PET-MAD-S 1.6 (machine-learned potential) predicts that PbSi4C5 (space group P3m1) (remark: without LO-TO splitting) has a highest zone-center phonon frequency of 902 cm⁻¹.
r²SCAN gives ordered Sc₀.₅In₀.₂₅Al₀.₂₅N (space group Pm, No. 6) a formation energy of -1.3 eV per atom.
r²SCAN gives BiMn₂ (space group P4/nmm, No. 129) (remark: not the ground state; doubtful) a shear modulus (Hill average) of 27.81 GPa, a Young's modulus (Hill average) of 70.66 GPa, an elastic constant C11 of 92.00 GPa, an elastic constant C12 of 43.57 GPa, an elastic constant C13 of 26.79 GPa and an elastic constant C33 of 85.91 GPa.
PET-OMat-S (machine-learned potential) predicts that Mg2PdAl (space group P63/mmc) has a shear modulus (Hill average) of 42.99 GPa, a Young's modulus (Hill average) of 108.4 GPa, an elastic constant C11 of 146.3 GPa, an elastic constant C12 of 64.40 GPa, an elastic constant C13 of 39.15 GPa and an elastic constant C33 of 113.6 GPa.
PET-MAD-S 1.6 (machine-learned potential) predicts that GaIn₅P₅Sb (space group Pmm2, No. 25) has a volume of 26 Å³ per atom.
r²SCAN predicts that Ag₂CdSe₃SiTe (space group Cm, No. 8) (+1.5% biaxial strain in the (100) plane) has an energy relative to the unstrained cell of 2.637 meV/atom and a mean in-plane stress, positive in tension of 1.061 GPa.
GGA-PBEsol gives HgCd4Se5 (space group R3m) an elastic constant C44 of 13.10 GPa, a Poisson's ratio (Hill average) of 0.367, a longitudinal speed of sound in a polycrystal of 3.425 km/s, a transverse speed of sound in a polycrystal of 1.568 km/s and an elastic Debye temperature of 172.7 K.
PET-OMAD-S+D3(BJ) (machine-learned potential) gives BeHg₂Se₅Zn₂ (space group I4̄m2, No. 119) (+1.2% uniaxial strain along [100]) a lowest optical phonon at the zone centre (negative if imaginary) of 25.02 cm⁻¹.
r²SCAN gives BiNa₂Te₄Y (space group P2/m, No. 10) (-2% biaxial strain in the (100) plane) a volume of 32 Å³ per atom.
r²SCAN gives Ge₂Si (space group I4₁/amd, No. 141) (-1% biaxial strain in the (110) plane) a volume of 21 Å³ per atom.
HSE03 gives Au₂GaMgZn (space group P3m1, No. 156) a volume of 19 Å³ per atom.
HSE gives Au3Cu (space group Pm-3m) (-2% biaxial strain in the (110) plane) (remark: without LO-TO splitting) a highest zone-center phonon frequency of 168 cm⁻¹.
r²SCAN+SOC predicts that AsBr₆Li₂Tl (space group R3̄, No. 148) has a formation energy of -1.2 eV per atom.
HSEsol gives SiTiZn₂ (space group P4/mmm, No. 123) a lowest optical phonon at the zone centre (negative if imaginary) of 161.2 cm⁻¹.
r²SCANh gives Ag₂GeHgS₂Te₂ (space group C2, No. 5) (-4.5% uniaxial strain along [010]) a computed smallest direct gap of 0.729 eV.
r²SCAN+D3(BJ) gives C₃FLa₂NaO₉ (space group P6̄m2, No. 187) (remark: doubtful) a hole mass (harmonic mean over directions) of 1.966 m_e.
LDA predicts that LaAg2Al2 (space group I4/mmm) has a volume of 20 Å³ per atom.
Experiment gives CaSi2 (P-3m1) at ambient pressure a volume of 22.25 Å³/atom (diffraction). HISS predicts that AlB2-type calcium disilicide (space group P6/mmm, No. 191) (at 10 GPa) has a volume of 18 Å³ per atom.
Experimentally, unstrained SnSe2 (CdI2 type, P-3m1) has a smallest direct gap of 1.97 eV (single crystal, 77 K, allowed direct transitions, optical absorption edge). HSE06+D3(BJ) predicts that 1T-stannic selenide (space group P3̄m1, No. 164) (-1% uniaxial strain along [0001]) has a computed smallest direct gap of 1.832 eV.
In experiments on NiS (phase not stated), the bulk modulus is 156 GPa. GGA-PBEsol gives NiS (space group F-43m) a bulk modulus of 125 GPa.
HLE17 gives NaIO₃ (sodium iodate) (space group Pmn2₁, No. 31) a computed smallest direct gap of 2.708 eV.
MACE-MPA-0 (machine-learned potential) gives ordered PbSnSe₀.₅Te₁.₅ (space group R3m, No. 160) a bulk modulus of 32 GPa.
r²SCAN gives K2CdZrO4 (space group I-4) a formation energy of -2.3 eV per atom.
SCAN+rVV10 predicts that S₂Se₄Zr₃ (space group P3̄m1, No. 164) (+1% biaxial strain in the (0001) plane) has a volume of 25 Å³ per atom.
rVV10+SOC predicts that L21 InMnPd₂ has a net magnetic moment of 1.0 μB per atom.
r²SCAN gives ordered Ga₀.₂Al₀.₈P (space group I4̄, No. 82) (+0.5% biaxial strain in the (110) plane) a volume of 21 Å³ per atom.
BLYP predicts that PdTa₄ (space group I4/mmm, No. 139) has a computed band gap of 0.0 eV.
r²SCAN predicts that Fe2Co (space group I4/mmm) (at 4 GPa) has a net magnetic moment of 2.5 μB per atom.
LAK gives HgPb₂Sn₂Te₅ (space group Cm, No. 8) a computed smallest direct gap of 0.559 eV.
PET-OMAD-S (machine-learned potential) gives Cs₂HgI₆Sn (space group R3̄, No. 148) (remark: without LO-TO splitting) a highest zone-center phonon frequency of 106 cm⁻¹.
mBEEF gives Zr2VN (space group Immm) a formation energy of -0.9 eV per atom.
optB86b-vdW predicts that Lu3Bi2SbO6 (space group C2/m) (remark: doubtful: it includes the strain energy of another functional's geometry) has an energy of mixing from LuBiO2 and LuSbO2 in the R-3m structure of 0.751 meV/atom.